Simulation summary

At the rVV10 level, C6N6O3 (space group No. 176) shows a cell volume per atom of 13 A^3/atom. At the DFT-PBEsol level, LaSF (space group No. 194) shows a cell volume per atom of 19 A^3/atom. Experimentally, LaSF (P4/nmm) has a volume of 19.09 Å³/atom (diffraction). At the LAK level, NiCo3 (space group No. 221) shows a cell volume per atom of 11 A^3/atom. According to GFN1-xTB (tight binding), GaN has a cell volume per atom of 13 A^3/atom. Measurements on GaN (P63mc) find a volume of 11.52 Å³/atom (diffraction).